## B1 InN (110), film thickness 16.5 Å
r2SCAN meta-GGA results
vacuum work function: 4.6 eV

## orthorhombic Ta2NbGe6 (001) in C222, No. 21, film thickness 20.4 Å
DFT (PBEsol) results
vacuum work function: 4.5 eV

## SnZrTeSSe2, two-dimensional crystal
DFT (PBE) results
remark: doubtful
vacuum work function: 5.4 eV

## NiCoAl in F-43m, (110) surface, 9.7 Å film
revPBE results
vacuum work function: 4.4 eV

## rhombohedral PbSiC2 (11-20) in R3m, No. 160, film thickness 5.1 Å
DFT (PBEsol) results
vacuum work function: 4.6 eV

## CoAl, (110)-oriented film, around 8 Å in thickness
DFT-LDA results
vacuum work function: 5.1 eV

## Fe3Ge in Pm-3m, (111) surface, 8.3 Å film
DFT (PBEsol) results
vacuum work function: 4.8 eV

## orthorhombic TiPdSi2 (100) in Pmn2_1, No. 31, film thickness 7.8 Å
DFT (PBE) results
vacuum work function: 4.6 eV

## orthorhombic NbMoS4 in Pmma, No. 51, two-dimensional crystal, 2L
rSCAN results
vacuum work function: 6.3 eV

## orthorhombic Ta2AsP (100) in Imm2, No. 44, film thickness 5.1 Å
DFT (PBE) results
vacuum work function: 4.7 eV

## MoP in P-6m2, (11-20) surface, 4.8 Å film
DFT (PBE) results
vacuum work function: 4.7 eV

## trigonal PtNiAl3 (11-20) in P3m1, No. 156, film thickness 6.2 Å
r²SCAN+rVV10 results
vacuum work function: 4.8 eV

## CsCl-type NiAl (110), film thickness 10.1 Å
DFT (PBEsol) results
vacuum work function: 4.9 eV
experimental value: work function = 4.8 eV (single crystal, (110) face)

## AuAl, (100)-oriented film, ca. 13 Å thick, outermost aluminum exchanged for thallium
DFT (PBEsol) results
vacuum work function: 3.8 eV

## hexagonal WMoC2 (11-20) in P-6m2, No. 187, film thickness 4.3 Å
r2SCAN meta-GGA results
vacuum work function: 4.4 eV

## tetragonal CdZnO2 (110) in P4/mmm, No. 123, film thickness 4.5 Å
DFT (PBEsol) results
vacuum work function: 4.8 eV

## orthorhombic Ni2Si (100) in Pnma, No. 62, film thickness 7.4 Å
DFT (PBE) results
vacuum work function: 4.7 eV
experimental value: Ni2Si (Pnma): work function = 4.79 eV (polycrystal)

## tetragonal LaNiSi (110) in I4_1md, No. 109, film thickness 7.3 Å
r2SCAN meta-GGA results
vacuum work function: 3.4 eV

## BiSbSe3, neutral Bi vacancy in a sheet, 35-atom cell
DFT-LDA results
remark: doubtful
vacuum work function: 5.6 eV

## SnCu, (10-10)-oriented film, ca. 11 Å thick, outermost tin exchanged for aluminum
DFT (PBE) results
vacuum work function: 4.1 eV

## rock-salt TiC in Fm-3m, (110) surface, 7.7 Å film
DFT (PBE) results
vacuum work function: 4.1 eV
experimental value: work function = 3.7 eV ((110) face)

## tetragonal TaNbC2 (110) in P4/mmm, No. 123, film thickness 4.4 Å
DFT-LDA results
vacuum work function: 3.5 eV

## monoclinic TaSSe in P2_1/m, No. 11, two-dimensional crystal, 1 ML
r²SCAN+D3(BJ) results
vacuum work function: 4.9 eV

## trigonal Te (0001) in P3_121, No. 152, film thickness 10.0 Å
HSE03 results
vacuum work function: 4.4 eV
experimental value: Te (hexagonal, P3121): work function = 4.95 eV